First-principles data

Crystal	Symmetry	Case	Theory	Remark	Result	experiment
CSi3	P3m1	+1% biaxial strain in the (0001) plane, other dimensions held	DFT-PBEsol	-	density of states within about 0.2 eV of the Fermi energy 0.185 states/eV per atom; energy relative to the unstrained structure 1.649 meV atom⁻¹; average in-plane stress (tensile positive) 2.343 GPa	-
K2LiTe3	Cmcm	-	PET-OMat-S (machine-learned potential)	-	frequency of the lowest Γ-point optical mode (negative values denote imaginary frequencies) -96.39 cm⁻¹	-
GdGa2AlO6	Cm	-	DFT-PBE	-	Gd-site bond length averaged over the 6 nearest neighbours 2.276 Å	-
ordered In0.5Ga0.5	R-3m	-	SevenNet-0 (machine-learned potential)	-	total energy with respect to the CsCl structure type 0.76 meV atom⁻¹	-
CuTaSe3	Amm2	-	PET-OMAD-S (machine-learned potential)	-	GH 27.58 GPa; isotropic Young's modulus in the Voigt–Reuss–Hill (VRH) scheme 73.44 GPa	-
Ca3BiCl3	Pm-3m	-	PET-OMat-S+D3(BJ) (machine-learned potential)	-	GH 18.62 GPa; isotropic Young's modulus in the Voigt–Reuss–Hill (VRH) scheme 46.70 GPa; stiffness matrix element C11 79.03 GPa; stiffness matrix element C12 7.93 GPa; stiffness matrix element C44 11.71 GPa; Poisson's ratio from the Hill-averaged bulk and shear moduli 0.254	-
TaSiC2	P63mc	-	PET-OMAD-S (machine-learned potential)	without LO-TO splitting	top zone-centre optical mode 744 cm⁻¹	-
Nb2SSe3	P3m1	-	PBE+D3(BJ)	-	ρ 6.104 g/cc; mean nearest-neighbour distance 2.551 Å; cell length a 3.393 Å; c-axis lattice parameter 12.41 Å; Nb-site bond length averaged over the 6 nearest neighbours 2.563 Å	-
Mo2Nb2CN3	P3m1	on the lattice of Mo2Ru2CN3	DFT-PBE	-	density of states within about 0.2 eV of the Fermi energy 0.330 states/eV per atom	-
ordered Sn0.5Si0.5O2	C222_1	+0.8% uniaxial strain along [100]	DFT-PBE	-	volume per atom 17.5 Å³ per atom	-
Na3HF2	C2/m	-1.6% uniaxial strain along [100]	rev-vdW-DF2	-	conduction-band effective mass 1.03 m_0	-
PbSrHfTiO6	Pmm2	-	SevenNet-l3i5 (machine-learned potential)	doubtful: the cell is unstable against strain in DFT	GH 51.06 GPa; isotropic Young's modulus in the Voigt–Reuss–Hill (VRH) scheme 134.3 GPa	-
L10 PtZn	P4/mmm	at 9 GPa	DFT-PBE	-	cell length a 2.838 Å; c-axis lattice parameter 3.467 Å; ρ 15.48 g/cc; mean nearest-neighbour distance 2.652 Å; minimum distance from Zn to its nearest neighbors 2.652 Å; d_max from Zn to its first coordination shell 2.838 Å	PtZn (P4/mmm) at ambient pressure: a = 2.864, c = 3.51 Å (diffraction)
Ta2HfSnS4	P-6m2	-	DFT-PBEsol	-	calculated band gap 0.00 eV	-
ScGe2SbSe5	P3m1	-	rev-vdW-DF2	-	volume per atom 24.1 Å³ per atom	-
SrAl4	I4/mmm	-1.5% biaxial strain in the (110) plane	PET-MAD-S 1.6 (machine-learned potential)	-	volume per atom 21.8 Å³ per atom	-
ordered Si0.5Ge0.5	P6_3/mmc	-	DFT-r2SCAN	doubtful: it includes the strain energy of another functional's geometry	energy difference ΔE with respect to the P63mc phase 435.4 meV atom⁻¹	-
Sn7Si5	P3m1	+2.4% uniaxial strain along [11-20], other dimensions held	BLYP	doubtful: the k-mesh, or the interpolation on it, may be too coarse	density of states within about 0.4 eV of the Fermi energy 0.171 states/eV per atom	-
CoNiGeSi	Pmn2_1	-3.6% biaxial strain in the (001) plane, other dimensions held	DFT-PBE	doubtful	d_max from Co to its first coordination shell 2.758 Å	-
Si	Pm-3m	-	GFN1-xTB (tight binding)	-	volume per atom 17.4 Å³ per atom	Si (Fd-3m): volume = 20.02 Å³/atom (298 K, diffraction)
GaAl5P6	Cm	+3% biaxial strain in the (100) plane, other dimensions held	GFN1-xTB (tight binding)	-	energy relative to the unstrained structure 17.41 meV atom⁻¹; average in-plane stress (tensile positive) 4.043 GPa	-
PtCuAl2	P2/m	+3% biaxial strain in the (001) plane, other dimensions held	PW91	-	calculated band gap 0.00 eV	-
CsGeBrI2	P4/mmm	-	rev-vdW-DF2	-	calculated band gap 0.45 eV	-
HfN	P6_3/mmc	-	LAK	-	volume per atom 11.8 Å³ per atom	HfN (Fm-3m): volume = 11.53 Å³/atom (diffraction)